## 2H-SiC (space group P63mc), at 20 GPa
GW (G0W0 from PBE) results
calculated smallest direct gap: 5.191 eV
experiment: SiC (cubic, F-43m) at ambient pressure: smallest direct gap 6.0 eV (300 K)

## cubic boron phosphide, -1% uniaxial strain along [111]
DFT-PBEsol results
lattice constant a: 4.506 Å
density: 3.034 g/cm³
mean distance to the nearest neighbour: 1.942 Å
shortest distance from B to its first shell of neighbours: 1.942 Å
longest distance from B to its first shell of neighbours: 1.954 Å
mean transverse strain: 0.097 %
experiment: unstrained BP (F-43m): a = 4.54 Å (300 K); unstrained BP (zincblende, F-43m): density 2.91 g/cm³

## layered α-lithium metaaluminate
DFT-PBEsol results
density: 3.401 g/cm³
mean distance to the nearest neighbour: 1.962 Å
lattice constant a: 2.803 Å
lattice constant c: 14.19 Å
mean distance from the Al site to its 6 nearest neighbours: 1.915 Å
experiment: density 3.41 g/cm³ (α), a = 2.799, c = 14.18 Å

## MgCdGe2O6 (space group R3)
DFT-PBEsol results
bulk modulus: 167 GPa

## zinc(II) selenide, +2% uniaxial strain along [111]
DFT-PBEsol results
volume: 22.5 Å³ per atom
experiment: unstrained ZnSe (F-43m): volume 22.76 Å³/atom (diffraction)

## ZrScN2 (space group P4/mmm)
DFT-PBEsol results
density of states within about 0.4 eV of the Fermi level: 0.213 states/eV per atom
shear modulus (Hill average): 178.8 GPa
Young's modulus (Hill average): 431.5 GPa
highest zone-centre vibration of the computed cell: 509.5 cm⁻¹
Poisson's ratio (Hill average): 0.207
longitudinal speed of sound in a polycrystal: 9.022 km/s

## α-sodium cobalt oxide
PET-OMAD-S (machine-learned potential) results
volume: 9.3 Å³ per atom

## lanthanum bismuthide (space group #225)
PET-OMAD-S (machine-learned potential) results
volume: 35.8 Å³ per atom